Computed values

Within DFT (LDA), Zr3PtS6Se2 (P3m1, #156) is found to have a calculated direct gap E_g,dir of 0.955 eV.
Y3Ru2Zn4 (C2/m) (+3% biaxial strain in the (001) plane) was studied in HSEsol, where its DOS within ~0.2 eV of E_F equals 0.448 states/eV per atom, its strain energy E_s equals 11.97 meV atom⁻¹ and its average of the two in-plane principal stresses (tension taken as positive) equals 3.360 GPa.
NiGaSi2O6 (R3, #146) (R3-type order, 23% pairs of dissimilar atoms) was studied in DFT-PBEsol (remark: doubtful: the cell isn't fully relaxed), where its atomic volume equals 9.9 Å³/atom.
Within DFT-PBEsol, HfTi3Si2Ge2 (Pm, #6) is found to have a DOS within ~0.2 eV of E_F of 0.296 states/eV per atom.
TlVS2O8 (C2/m, #12) was studied in DFT-r2SCAN, where its mean bond length between the Tl site and its 10 nearest neighbours equals 3.058 Å.
Within r2SCAN+D3(BJ), Nb2Mo3Se10 (Cm) (-3.6% biaxial strain in the (001) plane) is found to have a cell length a of 12.48 Å, a lattice parameter b of 3.245 Å, a lattice parameter c of 15.12 Å, a density ρ of 7.099 g/cm^3, an average nearest-neighbor distance of 2.528 Å and a smallest first-neighbour distance of niobium of 2.533 Å.
Within rev-vdW-DF2, TaTi2Se4Te2 (P3m1, #156) is found to have a DOS within ~0.2 eV of E_F of 0.836 states/eV per atom.
Within DFT-HSE06, Sn2TaSe4Te2 (P3m1) is found to have a calculated band gap E_g of 0.00 eV.
Within DFT-PBEsol, Ag2Ni5 (I4/mmm, #139) is found to have a lowest optical phonon frequency at Γ (imaginary shown as negative) of 72.17 cm-1.
Within DFT-PBEsol, BaBi2O6 (P-31m) is found to have an average electron effective mass of 0.44 m₀.
Within BEEF-vdW, La2Lu2SiGeO (Cmmm) (remark: doubtful: it includes the strain energy of another functional's geometry) is found to have a formation energy per atom of -1.37 eV per atom.
Within DFT-PBEsol, mitrofanovite Pt3Te4 (pressurized to 1 GPa) is found to have an atomic volume of 22.8 Å³/atom. Experimentally, Pt3Te4 (R-3m) at ambient pressure has a volume of 23.21 Å³/atom (diffraction).
C9H9ClN2O2 (P-1, #2) (+1.6% isotropic strain within the (001) plane) was studied in r2SCAN+D3(BJ), where its atomic volume equals 9.8 Å³/atom. Experiment gives unstrained C9H9ClN2O2 (P-1) a volume of 10.20 Å³/atom (298 K, diffraction).
SnSi8C (R3m, #160) was studied in DFT-PBEsol, where its atomic volume equals 19.2 Å³/atom.
LaMnSiN (P4/nmm, #129) (-3.6% uniaxial deformation along [001]) was studied in DFT-PBEsol, where its cell length a equals 3.817 Å, its lattice parameter c equals 8.252 Å, its density ρ equals 6.519 g/cm^3, its average nearest-neighbor distance equals 2.054 Å, its smallest first-neighbour distance of silicon equals 1.762 Å and its longest Si–neighbour distance in the first coordination sphere equals 1.762 Å.
MoPt2Se3Te3 (P3m1) was studied in DFT (LDA), where its formation energy per atom equals -0.20 eV per atom.
Within DFT-HSE06, HfPoSe4 (P2/m, #10) (remark: doubtful: it includes the strain energy of another functional's geometry) is found to have a formation energy per atom of -0.79 eV per atom.
Within PET-MAD-S 1.6 (machine-learned potential), YPdHg (P-62m, #189) (remark: without LO-TO splitting) is found to have a highest Γ-point phonon frequency of 144 cm-1.
Within DFT-HSE06, Al8SiCN4S2 (Amm2) (-3% uniaxial strain along [100]) is found to have a DOS within ~0.4 eV of E_F of 0.072 states/eV per atom.
Within DFT-HSE06, Ba2Zn2Se3S (C2/m) is found to have a density ρ of 4.034 g/cm^3, an average nearest-neighbor distance of 2.632 Å, a cell length a of 14.39 Å, a lattice parameter b of 10.66 Å, a lattice parameter c of 9.993 Å and a lattice angle β of the conventional cell of 133.6 deg.
CI3F3Si (C2/m, #12) was studied in r2SCAN+D3(BJ), where its atomic volume equals 28.5 Å³/atom.
Fe6Co2PdNi (P4mm, #99) was studied in PBEsol+SOC, where its net magnetization equals 2.05 Bohr magnetons per atom.
Within DFT-r2SCAN, PdCuAuIn (Pmmm, #47) is found to have an atomic volume of 16.1 Å³/atom.
Within DFT (LDA), Cd4S2SeTe (P3m1, #156) is found to have a formation energy per atom of -0.53 eV per atom.